Computed values

Calculations on Co3NiMn4 [Im-3m] with mBEEF yield a volume of 11.7 Å³ per atom.

Calculations on Ga2Se2Te [I41md] (+1% uniaxial strain along [001]) with r²SCAN yield a volume of 29.4 Å³ per atom. In experiments on unstrained Ga2Se2Te (I41md), the volume is 28.26 Å³/atom (diffraction).

Calculations on AuMoHf₂ [Fm-3m] with MACE-MPA-0 (machine-learned potential) yield a volume of 18.4 Å³ per atom.

With EAM (force field), we obtain for WTa₄ [R-3m] (uniaxial strain ε = -1.5% along [11-20]) a volume of 17.4 Å³ per atom.

With PET-OMat-S (machine-learned potential), we obtain for SnZrHfC [P-3m1] a volume of 17.8 Å³ per atom.

Calculations on Mg₃BN₃ [P4/mmm] (uniaxial strain ε = -2.4% along [110]) with GGA-PBEsol yield a volume of 10.5 Å³ per atom. When unstrained Mg3BN3 (P63/mmc) is measured, the volume is 12.46 Å³/atom (diffraction).

Calculations on pyrite-type SiO₂ (P = 1.5 GPa) with non-SCC DFTB (tight binding) yield a volume of 7.0 Å³ per atom. Experiment gives SiO2 (P3221) at ambient pressure a volume of 12.55 Å³/atom (diffraction).

With GGA-PBEsol, we obtain for YAu2Tl [Fm-3m] a volume of 21.0 Å³ per atom.

Calculations on Sn₂Pb₃SeTe₄ [I4mm] (uniaxial strain ε = +1.2% along [100]) with HSE yield a volume of 33.0 Å³ per atom.

With rev-vdW-DF2, we obtain for PtSeSO₈ [Cm] a volume of 13.9 Å³ per atom.

Calculations on Mn₂NbHf [P4/mmm] with GGA-PBEsol yield a volume of 14.5 Å³ per atom.

Calculations on Al₃PdMg₃Ge₂ [P-62m] with PET-MAD-S 1.6 (machine-learned potential) yield a volume of 17.5 Å³ per atom.

Calculations on ZnGePSb [Cm] with HSE yield a volume of 24.4 Å³ per atom.

Calculations on SnAuPd₂ [Fm-3m] with r²SCAN yield a volume of 16.8 Å³ per atom.

Calculations on Ga2Al4P3As3 [Pmm2] with GGA-PBEsol yield a volume of 21.5 Å³ per atom.

Calculations on MnV₂Ti₂ [I4/mmm] with MACE-MPA-0 (machine-learned potential) yield a volume of 14.0 Å³ per atom.